DFT results

compound  space group  case  method  result  lab value
La7O8Te2  I4/mmm, tetragonal  -  r²SCAN+D4  density ρ 5.74 g/cm3; energy relative to competing phases 106 meV/atom; N(E_F) 0.08 per eV per atom  -
AlInO3  P63/mmc, hexagonal  -  DFT (r2SCAN)  density ρ 5.80 g/cm3; energy relative to competing phases 32 meV/atom; atomisation energy per atom 5.45 eV atom⁻¹  -
Si6C6H7  Cm, monoclinic  -  DFT (r2SCAN)  optical dielectric constant calculated with r2SCAN 3.81  -
ScK3Br6  P21/c, monoclinic  -  r²SCAN+rVV10  formation enthalpy -1.99 eV atom⁻¹  -
Pb2CdS3  P3m1  -  DFT (r2SCAN)  optical dielectric constant calculated with r2SCAN 11.55  -
Yb4ZrN4  R-3m  -  DFT (r2SCAN)  density ρ 9.95 g/cm3; energy relative to competing phases 12 meV/atom; atomisation energy per atom 5.26 eV atom⁻¹; N(E_F) 1.58 per eV per atom  -
TaTiRhMg2O8  C2, monoclinic  (100) face  DFT (r2SCAN)  VBM depth below vacuum 4.83 eV  -
Ir8Ta5Ti3Li3Si8  R3m, rhombohedral  (11-20) face  DFT (r2SCAN)  surface energy 2.49 J m-2  -
covellite copper monosulfide  -  -  DFT (r2SCAN)  average volume per atom 16.8 Å³ per atom  volume = 17.04 Å³/atom (diffraction)
Mo3MgK2O8  R3m, rhombohedral  -  DFT (r2SCAN)  formation enthalpy -2.20 eV atom⁻¹  -
NaSc6N2  P-3m1  -  DFT (r2SCAN)  average volume per atom 19.4 Å³ per atom  -
Fe5GeB2  I4/mcm, tetragonal  double counting: fixed, kelvin: 600  PBEsol+DMFT at 600 K with a fixed double counting, paramagnetic  DMFT gap in the paramagnetic phase 0.0 eV; effective mass enhancement from dynamical mean-field theory 2.90; γ_DMFT per f.u. 117.6 mJ/(mol K²); maximum persistent local magnetic moment along one axis in the paramagnetic state (DMFT) 1.40 μ_B; largest unscreened (instantaneous) local moment along one axis within DMFT 2.12 μ_B  -
SnCa6O8  Cmmm, orthorhombic  -  hybrid DFT (HSE06)  net magnetic moment μ 0.00 μ_B/atom  -
Pd5Ge3  C2/c, monoclinic  -  DFT (r2SCAN)  formation enthalpy -0.41 eV atom⁻¹  -
InMg2N  P63/mmc, hexagonal  -  DFT (r2SCAN)  formation enthalpy -0.56 eV atom⁻¹  -
SrB2O4 (strontium metaborate)  P21/c, monoclinic  -  G0W0 from r²SCAN  calculated fundamental band gap from G₀W₀ 9.63 eV  -
MgV10Cu7  Amm2  -  hybrid DFT (HSE06)  calculated bandgap 0.00 eV  -
MoCrAl3Si  C2  -  DFT (r2SCAN)  mean linear thermal expansion coefficient at 300 K within the full quasi-harmonic approximation (r2SCAN) 11.2 ×10⁻⁶ K⁻¹; proportion of the positive part of the thermal expansion coefficient α at 300 K cancelled by phonons with Grüneisen parameter γ < 0, from the r2SCAN functional 0.00 %  -
AlKTe2  I4/mcm, tetragonal  -  DFT (r2SCAN)  formation enthalpy -0.96 eV atom⁻¹  -
NbTaS  P4/nmm, tetragonal  -  DFT (r2SCAN)  average volume per atom 17.3 Å³ per atom  -
Ta7PbO19  P2, monoclinic  -  DFT (r2SCAN)  density ρ 8.68 g/cm3; energy relative to competing phases 26 meV/atom; atomisation energy per atom 7.07 eV atom⁻¹  -
B2 CoSc  -  (110) face  DFT (r2SCAN)  work function φ 4.20 eV  -
Ni2KSi2  I4/mmm, tetragonal  -  a learned potential, on slabs that it relaxed and DFT didn't  ⟨γ⟩_Wulff (MLIP-relaxed slabs, not DFT-relaxed) 0.60 J m-2; area fraction of the dominant facet family in the Wulff shape (MLIP-relaxed slabs, no DFT relaxation) 91 %; Wulff shape flatness (MLIP-relaxed slabs, no DFT relaxation) 1.6; elongation of the Wulff construction from slabs optimized with a machine learning interatomic potential but not with DFT 1; Wulff shape sphericity (MLIP-relaxed slabs, no DFT relaxation) 0.83  -
ordered InAs0.8P0.2  P21, monoclinic  -  hybrid DFT (HSE06)  calculated minimum direct band gap 0.60 eV; bandgap calculated with spin–orbit coupling (SOC) 0.50 eV  -